Formula	Symmetry	System	Theory	Remark	Result	experimental value
cubic KRbNaBiF₆	F4̄3m	-	r2SCAN+D3(BJ)	-	hole conductivity effective mass (directional harmonic mean) 5.446 m_0	-
orthorhombic VHf₂WC₄	Pmmm	-	rev-vdW-DF2	-	near-Fermi-level density of states (DOS, window half-width ≈ 0.2 eV) 0.425 states/eV per atom	-
trigonal Na₃H₂F	P3̄m1	-	PET-MAD-S 1.6 (machine-learned potential)	-	heat of formation -1.2 eV/atom	-
trigonal Ti₃VC₂Sb₂	P3m1	-	r²SCAN	-	electrical resistivity at 300 K 23 μΩ-cm	-
triclinic HfSeS₄	P1̄	-	rVV10	-	highest Γ-point phonon frequency of the simulation cell 325.3 cm^-1	-
VFe2Si	Fm-3m	at 7.5 GPa	PBEsol	without LO-TO splitting	maximum zone-center phonon frequency (no LO-TO splitting) 379 cm^-1	-
orthorhombic Zr₃PdAu₅Al₃	Imm2	-	r²SCAN	-	atomic volume 18 Å³/atom	-
Ca2PtAu	P4/mmm	-	PBEsol	-	incompressibility 66 GPa	-
tetragonal BaCuGaSi₂	I4̄m2	-	PET-OMat-S (machine-learned potential)	-	incompressibility 68 GPa	-
chalcopyrite CuInS₂	-	+1.5% biaxial strain in the (001) plane	PET-MAD-S 1.6 (machine-learned potential)	-	atomic volume 21 Å³/atom	unstrained CuInS2 (I-42d): volume = 21.22 Å³/atom (diffraction)
orthorhombic CoSi	Pnma	+2.4% biaxial strain in the (001) plane, other dimensions held	GFN1-xTB (tight binding)	doubtful: it relaxed to a cell whose proportions differ from the given one's by over 8%	strain energy 16.13 meV per atom; avg. in-plane stress (+ = tension) 7.638 GPa	-
tetragonal ZrPdCu	I4mm	-	LDA	doubtful: it includes the strain energy of another functional's geometry	heat of formation -0.5 eV/atom	-
Sr2SiF8	C2/m	+1% uniaxial strain along [001]	LDA	-	calculated minimum direct energy gap 6.636 eV	-
Co4PtAl5	P4/mmm	+2.25% shear strain between [110] and [001]	HSE06	without LO-TO splitting	maximum zone-center phonon frequency (no LO-TO splitting) 444 cm^-1	-
hexagonal Ta₂Ti₃C₂N₃	P6̄m2	-	MACE-MPA-0 (machine-learned potential)	-	heat of formation -0.9 eV/atom	-
triclinic Al₄SeS₃H₄	P1	-	AFQMC	-	cohesive energy Ec 3.634 eV/atom	-